{"formula": "HgP4 (mercury phosphide)", "sg": "P21/c, No. 14", "case": "(010) surface plane, 7.8 Å film", "xc": "r²SCAN+rVV10", "surface formation energy [J/m^2]": 0.88}
{"formula": "TaSiC2", "sg": "P63mc, No. 186", "case": "neutral V_C defect (next to 1 Si and 3 Ta), 32-atom cell", "xc": "DFT (PBEsol)", "D(E) averaged from about 0.4 eV below to about 0.4 eV above E_F [states/eV per atom]": 0.342}
{"formula": "IrCo intermetallic", "sg": "C2/m, No. 12", "xc": "DFT (PBEsol)", "D(E) averaged from about 0.2 eV below to about 0.2 eV above E_F [states/eV per atom]": 1.277, "avg. Fermi velocity v_F [10⁵ m/s]": 3.570, "spin polarization around the Fermi energy [%]": -13.00, "largest local magnetic moment (spin contribution) [Bohr magnetons]": 0.944}
{"formula": "fcc ruthenium", "case": "Zn_Ru defect, 1 in 27", "xc": "r2SCAN meta-GGA", "energy of substitution [eV]": -0.08}
{"formula": "PbGeO3 (lead metagermanate)", "sg": "R-3c, No. 167", "case": "neutral V_Ge defect, 40-atom cell, from the pure elements", "xc": "DFT (PBE)", "remark": "doubtful: it includes the strain energy of another functional's geometry", "energy of formation [eV]": 4.75}
{"formula": "Co2LiCuO8", "sg": "Immm", "xc": "DFT (PBEsol)", "magnetization M [Bohr magnetons per atom]": 0.42}
{"formula": "GeAs (germanium arsenide)", "sg": "I4mm, No. 107", "case": "(100) surface plane, 5.6 Å film", "xc": "DFT (PBE)", "work function φ [eV]": 4.77}
{"formula": "Sc4AlN5 (scandium aluminum nitride)", "sg": "C2/m, No. 12", "case": "neutral N_i defect, 30-atom cell, from the pure elements", "xc": "DFT-LDA", "remark": "doubtful: it includes the strain energy of another functional's geometry", "energy of formation [eV]": 2.14}
{"formula": "Ru3Pt", "sg": "Imm2", "case": "neutral Ru-on-Pt antisite, 36-atom cell", "xc": "rev-vdW-DF2", "D(E) averaged from about 0.4 eV below to about 0.4 eV above E_F [states/eV per atom]": 1.079}
{"formula": "D03-ordered triiron aluminide", "experiment": "saturation moment per atom 1.3 μB", "xc": "DFT (PBE)", "magnetization M [Bohr magnetons per atom]": 1.49}
{"formula": "Na2Pt intermetallic", "sg": "P63/mmc, No. 194", "xc": "DFT (PBEsol)", "mean atomic volume [Å^3/atom]": 20.5}
{"formula": "fcc iridium", "sg": "Fm-3m, No. 225", "case": "(110) surface plane, 5.5 Å film", "xc": "SevenNet-0 (machine-learned potential)", "surface formation energy [J/m^2]": 2.85}
{"formula": "L10 CoPt", "sg": "P4/mmm", "experiment": "net moment 1.2 μB/atom", "xc": "r2SCAN meta-GGA", "magnetization M [Bohr magnetons per atom]": 1.25}
{"formula": "ZrNbCN", "sg": "R3m, No. 160", "case": "(11-20) surface plane, 8.0 Å film", "xc": "r2SCAN meta-GGA", "work function φ [eV]": 3.08}
{"formula": "InGa3Te2Se2", "sg": "P3m1, No. 156", "case": "neutral Ga_In defect, 32-atom cell, from the pure elements", "xc": "PBE+D3(BJ)", "energy of formation [eV]": -0.25}
{"formula": "B3As2Sb", "sg": "Imm2, No. 44", "xc": "DFT-LDA", "unit cell dimension a [Å]": 3.461, "unit-cell edge length b [Å]": 10.39, "unit cell dimension c [Å]": 4.907}
{"formula": "Cd2ZnS2Se", "sg": "Imm2", "case": "(010) surface, 18.2 Å film", "xc": "DFT (PBEsol)", "ionization energy [eV]": 5.72}
{"formula": "BiSbSe2I2", "sg": "Pmc21", "xc": "PET-OMAD-S+D3(BJ) (machine-learned potential)", "remark": "without LO-TO splitting", "highest-frequency Γ mode without LO–TO splitting [1/cm]": 200}
{"formula": "Bi2InSbS2Te4", "sg": "Pm, No. 6", "xc": "DFT-LDA", "remark": "doubtful: the gap is so narrow that the bands may be inverted", "effective mass of electrons [mₑ]": 0.12}
{"formula": "CrTaC2 (chromium tantalum carbide)", "sg": "R-3m, No. 166", "case": "(10-10) surface plane, 4.4 Å film", "xc": "PW91", "remark": "doubtful: it includes the strain energy of another functional's geometry", "surface formation energy [J/m^2]": 3.04}
{"formula": "CuInSSe", "sg": "Cc, No. 9", "case": "(010) surface plane, 4.1 Å film", "experiment": "bulk CuInSSe (alloy, I-42d): band gap 1.2 eV", "xc": "optB88-vdW", "calculated direct band gap [eV]": 1.294}
{"formula": "Cs2SnBr2I4", "sg": "Imm2, No. 44", "xc": "DFT (PBEsol)", "remark": "doubtful: the gap is so narrow that the bands may be inverted", "effective mass of electrons [mₑ]": 0.18}
{"formula": "TiTaO4", "sg": "P21/c", "xc": "r2SCAN meta-GGA", "magnetization M [Bohr magnetons per atom]": 0.17}
{"formula": "wurtzite gallium nitride", "sg": "P63mc, No. 186", "case": "neutral Ga_N defect, under +0.75% of biaxial strain in the (0001) plane, 36-atom cell, N-rich", "xc": "r2SCAN meta-GGA", "remark": "doubtful: the cell isn't fully relaxed", "energy of formation [eV]": 8.25}
{"formula": "BiSb3Se2Te4", "case": "sheet", "xc": "DFT (PBE)", "electron affinity [eV]": 4.33}
{"formula": "SnSiGe2", "sg": "I-42d", "case": "(110) surface, 10.3 Å film, hydrogen-capped", "xc": "HSE06@PBE", "ionization energy [eV]": 4.78}
{"formula": "Ni2Ge3 (nickel germanide)", "sg": "P-3m1, No. 164", "case": "(10-10) surface plane, 10.5 Å film", "xc": "DFT (PBE)", "work function φ [eV]": 4.52}
{"formula": "GeSe (germanium selenide)", "case": "Tl_Ge defect in a sheet, 12.5% Tl", "xc": "DFT (PBE)", "remark": "doubtful", "work function φ [eV]": 4.32}
{"formula": "CdI2-type iron(II) bromide", "sg": "P-3m1, No. 164", "case": "sheet, 2 layers", "xc": "DFT-LDA", "work function φ [eV]": 5.14}
{"formula": "Mg3CdF8 (magnesium cadmium fluoride)", "sg": "Cmmm, No. 65", "xc": "PBE+D3(BJ)", "remark": "doubtful: it includes the strain energy of another functional's geometry", "formation energy from the elements [eV atom⁻¹]": -3.11}
{"formula": "Cu3Au-type ScPt3", "case": "Li_Pt defect, 16.7% Li", "xc": "DFT-LDA", "remark": "doubtful", "D(E) averaged from about 0.4 eV below to about 0.4 eV above E_F [states/eV per atom]": 0.319}
{"formula": "Zn2SSe", "sg": "Cm", "case": "(010) surface, 7.8 Å film", "xc": "DFT (PBEsol)", "ionization energy [eV]": 5.96}